Calculated properties

We ran vdW-DF-cx on neutral Li<sub>Nb</sub> (site 1 of 2) in NaLiNb<sub>2</sub>O<sub>6</sub> [R3, No. 146] (40-site supercell, all Δμ = 0 relative to the elemental phases) (remark: doubtful: it includes the strain energy of another functional's geometry) and found that its formation energy is 11.71 eV. We ran PET-OMAD-S (machine-learned potential) on Li<sub>2</sub>Ca<sub>2</sub>SbAs [Pmm2, No. 25] and found that its mean atomic volume is 22.7 Å3/atom. When a Mg<sub>3</sub>Bi(1 1 1) slab [Pm-3m, No. 221] (film 13.2 angstroms in thickness) is calculated with PET-MAD-S 1.6 (machine-learned potential), the specific surface energy is 0.48 J/m². We ran optB88-vdW on an isolated sheet of WMoO<sub>4</sub>Br<sub>4</sub> [Pm, No. 6] (2L) and found that its electron affinity is 6.21 eV. When a 3C-gallium(III) phosphide(1 1 0) slab (film 5.8 angstroms in thickness) is calculated with HSE06@PBE, the electron affinity is 4.81 eV. As measured, it has an electron affinity of 3.74 eV ((110) face, photoemission ionisation energy less the band gap). When neutral V<sub>Au</sub> in ScAu<sub>3</sub> [P6<sub>3</sub>/mmc, No. 194] (supercell size: 24 atoms, chemical potential limit: Au-rich) is calculated with PBE, the formation energy is 0.99 eV. When an isolated sheet of cadmium(II) fluoride is calculated with PBE, the electron affinity is 4.94 eV. When the (010) surface of In2AlP3 [Cc] (6.1 Å film) is calculated with HSE06@PBE, the theoretical minimum vertical band gap is 1.470 eV. We ran PBEsol on AgAl<sub>6</sub> [R-3, No. 148] and found that its unit-cell parameter a is 7.522 Å and its unit cell dimension c is 7.013 Å. We ran r²SCAN on ScIn<sub>3</sub>N<sub>4</sub> [Pm-3m, No. 221] and found that its mean atomic volume is 12.4 Å3/atom. We ran PBEsol on W<sub>Ti</sub> (next to 2 C and 1 N) in Ti<sub>4</sub>CN [Cmmm, No. 65] (1 out of 16) and found that its unit-cell parameter a is 6.988 Å, its unit-cell edge length b is 6.982 Å, its unit cell dimension c is 3.048 Å, its mean dopant-site bond length (CN = 3) is 2.080 Å and its change in average atomic volume is -0.341 %. We ran PBE on a TiMoN<sub>2</sub>(11-20) slab [P-6m2, No. 187] (film 8.5 angstroms in thickness) and found that its E<sub>vac</sub> − E<sub>F</sub> is 3.98 eV. When a rock-salt zirconium mononitride(0 0 1) slab [Fm-3m, No. 225] (film 9.2 angstroms in thickness) is calculated with PBE, the mean density of states in a window of roughly ±0.2 eV centred on E<sub>F</sub> is 0.469 states/eV per atom. When the (11-20) surface of ZnInAlO4 [R3m] (4.9 Å film) is calculated with PET-MAD-S 1.6 (machine-learned potential), the specific surface energy is 1.44 J/m². We ran PBEsol on a thin (10-10)-oriented layer of Ta<sub>2</sub>WN<sub>3</sub> (thickness t ≈ 9 Å (ordered-cell indices)) and found that its E<sub>vac</sub> − E<sub>F</sub> is 4.67 eV. We ran PBE on a Ga<sub>5</sub>AlAs<sub>6</sub>(0 1 0) slab [Cm, No. 8] (film 18.3 angstroms in thickness) and found that its ionization potential is 4.98 eV. We ran PBEsol on GaAlAsP [Pmc2<sub>1</sub>, No. 26] and found that its mixing energy relative to GaAlAs<sub>2</sub> and GaAlP<sub>2</sub> in the Pmc21 structure is 2.961 meV per atom. When neutral V<sub>Sb</sub> (next to 3 Se and 3 Te) in a sheet of BiSb<sub>3</sub>Te<sub>4</sub>Se<sub>2</sub> (supercell of 20 atoms) is calculated with PBEsol (remark: doubtful), the total spin magnetic moment of the cell is 0.000 μ_B and the max. atomic spin moment m<sub>s</sub> is 0.000 μ_B. When Sn<sub>2</sub>CGe [Pmn2<sub>1</sub>, No. 31] is calculated with PBEsol, the mean atomic volume is 21.4 Å3/atom. We ran PBE on GaAl<sub>2</sub>Sb<sub>2</sub>As [P3m1, No. 156] and found that its unit-cell parameter a is 4.290 Å and its unit cell dimension c is 10.48 Å. When neutral Nb<sub>In</sub> in niobium indium carbide MAX phase (supercell of 32 atoms) is calculated with PBE, the average outward displacement of the defect's nearest neighbors is -0.010 Å and the maximum change in position of a host atom is 0.022 Å. When Zr<sub>3</sub>GeO<sub>8</sub> [I-42m, No. 121] is calculated with MACE-MPA-0 (machine-learned potential), the mean atomic volume is 11.4 Å3/atom. In the lab, it shows a volume of 10.91 Å³/atom (diffraction). When an isolated sheet of palladium dibromide [R-3m, No. 166] (3L) is calculated with r²SCAN, the theoretical bandgap energy is 0.00 eV. We ran PBEsol on C<sub>N</sub> (site 3 of 3) in γ-triphosphorus pentanitride [Imm2, No. 44] (1 out of 20) and found that its unit-cell parameter a is 2.632 Å, its unit-cell edge length b is 12.88 Å, its unit cell dimension c is 4.406 Å, its mean dopant-site bond length (CN = 2) is 1.677 Å and its change in average atomic volume is 0.168 %. When neutral V<sub>Te</sub> in Ge<sub>2</sub>STe [Cm, No. 8] (biaxially strained by -2% in the (100) plane ({0001} in hexagonal notation), cell of 36 atoms) is calculated with HSE06 (remark: doubtful: the step to a band edge, which was taken from another method's bands, may not hold here), the theoretical energy gap between occupied and unoccupied states is 0.000 eV. When a SrCaSTe(11-20) slab [R3m, No. 160] (film 6.6 angstroms in thickness) is calculated with PBE, the theoretical minimum vertical band gap is 1.293 eV. When Ge<sub>Sb</sub> in half-Heusler ScNiSb (1 out of 8) is calculated with PBE, the substitution energy is 0.65 eV. When a Ca<sub>2</sub>SbBr(11-20) slab [P-6m2, No. 187] (film 5.3 angstroms in thickness) is calculated with PBEsol, the ionization potential is 4.25 eV. When 4H-cadmium(II) iodide is calculated with PBE+D3(BJ), the mean atomic volume is 35.4 Å3/atom. When CdI2 (P3m1) is measured, the volume is 35.47 Å³/atom (diffraction). We ran PBEsol on a ScZnAlO<sub>4</sub>(11-20) slab [R3m, No. 160] (film 8.1 angstroms in thickness) and found that its specific surface energy is 0.53 J/m². When neutral Mg<sub>Pb</sub> in MgPbO<sub>2</sub> [P4/nmm, No. 129] (32-site supercell, all Δμ = 0 relative to the elemental phases) is calculated with PBEsol, the formation energy is -2.15 eV. We ran r²SCAN on B<sub>2</sub>AsN [P-4m2, No. 115] and found that its bulk elastic modulus is 206 GPa.